Within r2SCAN+D3(BJ), TaLaBa2O6 [C2/m, monoclinic] is found to have a theoretical smallest valence-to-conduction band gap at the same k-point of 4.263 eV.
SnMgBaSe4 [P4/nbm, tetragonal] was studied in PET-OMAD-S+D3(BJ) (machine-learned potential), where its formation energy per atom equals -1.10 eV atom⁻¹.
InTaSe2 [P-6m2, hexagonal] was studied in r2SCAN, where its average volume per atom equals 23.9 Å³/atom.
AlGaZnSc [Pmmm, orthorhombic] was studied in MACE-MPA-0 (machine-learned potential), where its lowest Γ-point phonon frequency excluding acoustic modes (imaginary reported as negative) equals 117.3 cm^-1.
InZn6Y2 [P-3m1, trigonal] was studied in PBEsol (remark: without LO-TO splitting), where its highest phonon wavenumber at q = 0 (without LO–TO splitting) equals 209 cm^-1.
Within r2SCAN, Ag2ScMg [Fm-3m, cubic] is found to have an average volume per atom of 18.9 Å³/atom.
Within PBEsol+U, ZnSiN2 [I-42d, tetragonal] is found to have a second-order elastic constant C13 of 168.5 GPa, a second-order elastic constant C33 of 304.6 GPa, a second-order elastic constant C44 of 180.6 GPa, an isotropic Poisson ratio (VRH) of 0.254, an isotropic aggregate VP of 8.654 km/s and a polycrystalline transverse sound velocity of 4.966 km/s.
Within PBEsol+SOC, WNbSe3Te [P3m1, trigonal] is found to have a N(E) within ~0.2 eV of EF of 0.619 states/eV per atom.
Within r2SCAN+rVV10, Pd2Ni4ZnCd5 [I4/mmm] is found to have an average volume per atom of 14.7 Å³/atom.
Within PET-OMat-S (machine-learned potential), Zn3CdSe3Te [P3m1, trigonal] is found to have an average volume per atom of 26.6 Å³/atom.
Within LAK, wurtzite MgTe [P63mc] (-3% uniaxial strain along [11-20]) is found to have an average volume per atom of 34.2 Å³/atom. Experiment gives unstrained MgTe (P63mc) a volume of 33.00 Å³/atom (diffraction).
MgZn2WO6 [R3] was studied in M06-SX, where its theoretical E_gap equals 4.76 eV.
Within PBEsol on HSE06 bands + spin-orbit coupling, Ga3P2As [I-4m2] (-3% biaxial strain in the (001) plane) is found to have an electron mobility (directional average, 300 K) of 395.5 cm² V⁻¹ s⁻¹, a 300 K electron mobility averaged within the strain plane of 333.1 cm² V⁻¹ s⁻¹, a cross-plane electron mobility (normal to the strained plane, 300 K) of 520.4 cm² V⁻¹ s⁻¹, a μp at 300 K (isotropic average) of 685.6 cm² V⁻¹ s⁻¹, a mean in-plane hole mobility at 300 K (plane of strain) of 751.5 cm² V⁻¹ s⁻¹ and a μh (300 K, perpendicular to the strained plane) of 553.6 cm² V⁻¹ s⁻¹.
Within PBEsol, BaYSe2F [P4/mmm] is found to have an average volume per atom of 26.4 Å³/atom.
Within mBEEF, ZnBa [Pm-3m, cubic] is found to have an average volume per atom of 35.6 Å³/atom.
Nb7Au [P4/mmm] (at 16 GPa) was studied in r2SCAN, where its lowest Γ-point phonon frequency excluding acoustic modes (imaginary reported as negative) equals 103.2 cm^-1.